Pd10CdGaAs2 (Pmmm), -1% biaxial strain in the (100) plane | r2SCAN | cell volume per atom 15.7 A^3/atom
Sc4AsSe4 (C2/m, monoclinic) | PET-OMAD-S (machine-learned potential) | compression modulus 58 GPa
ordered ZnTe0.4S0.2Se0.4 (P1, triclinic), P1 order with 39% unlike pairs | HSE06 | formation energy -0.77 eV/atom
Hf4NbN4 (I4/m, tetragonal) | LDA (remark: doubtful: it includes the strain energy of another functional's geometry) | formation energy -1.88 eV/atom
InSnSb (I4mm, tetragonal) | r2SCAN | DOS within ~0.2 eV of EF 0.512 states/eV per atom | mean Fermi speed 10.02 10⁵ m/s | G_VRH 9.46 GPa | Hill Young's modulus EH 25.49 GPa | elastic tensor component C11 53.91 GPa | elastic tensor component C12 35.35 GPa
CsHgInCl6 (P312, trigonal) | GW (G₀W₀@HSE06) | calculated Eg^dir 5.625 eV
cinnabar (HgS) (P3221, trigonal), +3% shear strain between [1-100] and [11-20] | GW (G₀W₀@r²SCAN) | calculated Eg^dir 2.813 eV; vs expt.: unstrained HgS (P3121): band gap = 2.1 eV (red form)
Zr2Pt6B (Fm-3m, cubic) | PBEsol (remark: without LO-TO splitting) | highest-frequency Γ mode without LO–TO splitting 509 cm-1
Na4K2I5Cl (C2/m, monoclinic) | MS1 | calculated E_gap 4.36 eV
BaSrCa2Sb2O (I4mm) | AK13 | average electronic part of the relative permittivity 6.816 | n∞ (orientational average) 2.611
Sn2PtTe6 (P-3m1, trigonal) | r2SCAN | DOS within ~0.2 eV of EF 0.328 states/eV per atom
ZrIr2Co (P4/mmm, tetragonal), -3.6% biaxial strain in the (100) plane | PBEsol+DMFT | highest long-lived on-site d-electron moment in the paramagnetic (PM) phase 0.383 Bohr magnetons | max. instantaneous d moment 1.514 Bohr magnetons | quasiparticle mass enhancement factor m*/mb 1.338
In3PAsSb (Pm), -3.6% uniaxial strain along [100] | PET-MAD-S 1.6+D3(BJ) (machine-learned potential) | cell volume per atom 28.6 A^3/atom
double perovskite La2ZnPtO6 | MACE-MPA-0 (machine-learned potential) | cell volume per atom 13.1 A^3/atom
Ni5Cu3 (Cmmm, orthorhombic) | PBEsol | longitudinal sound velocity vl (polycrystalline) 5.799 km/s | isotropic aggregate VS 2.964 km/s | Debye temperature (elastic) 448.9 K
HfFe2Ge (Fm-3m, cubic) | r2SCAN | cell length a 5.926 angstrom | ρ 11.58 g/cc | average nearest-neighbor distance ⟨dNN⟩ 2.566 angstrom
EuHCl (P4/nmm, tetragonal), +1% uniaxial strain along [110], other dimensions held | r2SCAN | magnetization M 2.33 μB/atom
Ba3Sr3Zn2CdSn3 (Imm2, orthorhombic) | PET-OMAD-S (machine-learned potential) | cell volume per atom 32.9 A^3/atom
BiCrCl6 (C2, monoclinic), on the lattice of BiCrBr6 | optB88-vdW+U | magnetization M 0.38 μB/atom
CS2 (Cmce), at 2 GPa | HSE12s | calculated Eg^dir 3.555 eV
HfZr2Pt2NiAl3 (Cm) | r2SCAN | calculated E_gap 0.00 eV
InGaAs2 (P3m1), on the lattice of InGaSb2 | LDA (remark: without LO-TO splitting) | highest-frequency Γ mode without LO–TO splitting 188 cm-1
Co2PtPd (Pmmm, orthorhombic) | WC | magnetization M 1.10 μB/atom
Ga4Al2As3Sb3 (P3m1, trigonal) | PBEsol+D3(BJ) | calculated E_gap 0.00 eV
CdTe (R-3m, rhombohedral) | HSE12s | calculated Eg^dir 1.546 eV; vs expt.: CdTe (F-43m): band gap = 1.5 eV (bulk)
Sc3Fe2Mn6Ni (R-3m, rhombohedral) | PBEsol | cell volume per atom 12.9 A^3/atom
Li2CN2 (I4/mmm, tetragonal) | PBEsol | cell volume per atom 11.7 A^3/atom; vs expt.: volume = 11.78 Å³/atom (diffraction)
FeNiCu2 (I-4m2, tetragonal) | EAM (force field) | G_VRH 51.57 GPa | Hill Young's modulus EH 136.9 GPa | elastic tensor component C11 163.3 GPa | elastic tensor component C12 113.4 GPa | elastic tensor component C13 119.4 GPa | elastic tensor component C33 161.2 GPa
Mn3Pt4Ni4 (Immm), -0.75% biaxial strain in the (001) plane | PBEsol (remark: not the ground state) | longest Mn–neighbour distance in the first coordination sphere 2.809 angstrom | lattice strain Δd/d0 of the (001) planes 0.668 %
CsAlSe2 (C2/c) | AM05 | cell volume per atom 35.4 A^3/atom
Ni2BC (P-1) | PBEsol | cell volume per atom 8.3 A^3/atom
Cu9In4 (P-43m), at 5 GPa | PBEsol | cell volume per atom 13.7 A^3/atom